When half-Heusler TiPtSn is calculated with DFT (LDA) (remark: doubtful: it includes the strain energy of another functional's geometry), the formation energy from the elements is -0.87 eV per atom.
We ran DFT (PBEsol) on trigonal B3AlP4 [#156] (remark: without LO-TO splitting) and found that its maximum zone-center phonon frequency (no LO-TO splitting) is 745 cm⁻¹.
When hcp Re [P63/mmc] is calculated with PET-OMAD-S (machine-learned potential), the G_VRH is 131.1 GPa, the E_Hill is 347.5 GPa, the elastic modulus C11 is 509.0 GPa, the elastic modulus C12 is 254.5 GPa, the elastic modulus C13 is 237.8 GPa and the elastic modulus C33 is 502.5 GPa. Measurements on it find a shear modulus of 181 GPa (polycrystal, 298 K), a Young's modulus of 463 GPa, a C11 of 618.2 GPa (hexagonal, single crystal, 298 K), a C12 of 270 GPa (single crystal, 298 K, adiabatic), a C13 of 206 GPa (single crystal, 298 K) and a C33 of 683 GPa (hcp).
When cubic niobium iron arsenide (NbFeAs) [#216] is calculated with revTPSS, the average electron effective mass is 0.30 m0.
We ran DFT (r2SCAN) on cubic intermetallic NiMo [#221] and found that its average volume per atom is 13.1 Å3/atom.
We ran DFT (PBE) on tetragonal intermetallic TiWRhCu [#99] and found that its DOS within ~0.2 eV of EF is 0.758 states/eV per atom and its mean carrier speed at the Fermi energy is 2.653 10⁵ m/s.
When MoSi2-type Ti2Pd [I4/mmm] (+0.75% biaxial strain in the (001) plane) is calculated with MEAM (force field) (remark: doubtful: it relaxed to a cell whose proportions differ from the given one's by over 8%), the strain energy is 0.713 meV atom⁻¹ and the average in-plane stress (σxx + σyy)/2 (tensile > 0) is 0.957 GPa.
We ran DFT (PBEsol) on tetragonal titanium aluminum nitride (TiAlN2) [#115] and found that its DOS within ~0.2 eV of EF is 0.551 states/eV per atom, its mean carrier speed at the Fermi energy is 3.133 10⁵ m/s, its G_VRH is 83.64 GPa, its E_Hill is 220.2 GPa, its elastic modulus C11 is 342.7 GPa and its elastic modulus C12 is 102.3 GPa. In the lab, Ti0.5Al0.5N (alloy) shows a Young's modulus of 450 GPa (film, sputtered coating, approximate value, residual stress -1.5 GPa).